Calculated properties

Calculations on orthorhombic MoNbN₂ (Pmm2, no. 25) with MACE-MPA-0 (machine-learned potential) (remark: without LO-TO splitting) yield an ω_max(Γ) of 554 1/cm.
Calculations on trigonal Sn₂Si₆C₇Ge (P3m1, no. 156) (-2% equibiaxial strain in (0001)) with DFT (PBEsol) yield a V/N of 13.0 Å³/atom.
Calculations on WSiC2 (Pmn21) with PET-OMAD-S (machine-learned potential) yield a V/N of 11.5 Å³/atom.
With DFT (PBE), we obtain for NbRh2CuAl8 (Cmmm) a density of states within about 0.4 eV of the Fermi energy of 0.428 states/eV per atom.
Calculations on trigonal Mg₄As₂O₉ (P-3, no. 147) (pressurized to 8 GPa) with DFT (PBE) (remark: doubtful) yield a directional harmonic mean hole mass ⟨1/m_h*⟩⁻¹ of 2.312 mₑ.
With B3LYP, we obtain for hexagonal ZnPbSe₂ (P-6m2, no. 187) (remark: doubtful: the step to a band edge, which was taken from another method's bands, may not hold here) a calculated band gap of 0.94 eV.
Calculations on tetragonal Sn₂Si₃Ge₅ (I-4m2, no. 119) (+3% equibiaxial strain in (100)) with MACE-MPA-0 (machine-learned potential) yield a V/N of 25.3 Å³/atom.
With DFT (PBE), we obtain for monoclinic KH₂PO₃S (Cm, no. 8) (+2% equibiaxial strain in (100)) a V/N of 15.6 Å³/atom. Experimentally, unstrained KH2PO3S (Cm) has a volume of 14.40 Å³/atom (293 K, diffraction).
With PET-MAD-S 1.6+D3(BJ) (machine-learned potential), we obtain for monoclinic AlSc₂N₃ (C2/m, no. 12) a V/N of 10.2 Å³/atom.
Calculations on cubic Pt₃Ta (Pm-3m, no. 221) with DFT (PBEsol) yield a density of states within about 0.2 eV of the Fermi energy of 1.259 states/eV per atom, a Fermi-surface average of v_F of 2.567 10⁵ m/s, a Hill-averaged shear modulus G_H of 81.67 GPa, a Hill-averaged Young's modulus of 224.1 GPa, an elastic stiffness c11 of 404.4 GPa and an elastic stiffness c12 of 236.1 GPa.
Calculations on indium(III) arsenide (InAs) with HSE06 hybrid DFT yield a calculated minimum direct band gap of 0.367 eV. In experiments on it, the band gap is 0.36 eV.
With DFT (PBE), we obtain for orthorhombic Ga₄N₃As (Amm2, no. 38) (pressurized to 1.5 GPa) a V/N of 14.3 Å³/atom.
Calculations on monoclinic ScSbSeTe₂ (P2₁/m, no. 11) (-4.5% biaxial (001) strain at constant perpendicular cell length) with PBE+D3(BJ) yield a directional harmonic mean hole mass ⟨1/m_h*⟩⁻¹ of 0.257 mₑ, an energy difference ΔE with respect to the unstrained lattice of 39.97 meV/atom and a mean in-plane stress (negative in compression) of -5.439 GPa.
Calculations on a 2D form of BiSbSeTe₂ with HSE06 hybrid DFT yield a calculated minimum direct band gap of 1.375 eV.
Calculations on trigonal Zn₃CdS₃Se (P3m1, no. 156) with DFT (PBEsol) yield a directional harmonic mean hole mass ⟨1/m_h*⟩⁻¹ of 0.327 mₑ, a Hill-averaged shear modulus G_H of 26.71 GPa, a Hill-averaged Young's modulus of 71.00 GPa, an elastic stiffness c11 of 104.6 GPa and an elastic stiffness c12 of 53.21 GPa.
Calculations on Ga3AlN3P (P3m1) with DFT (PBEsol) yield a V/N of 13.2 Å³/atom.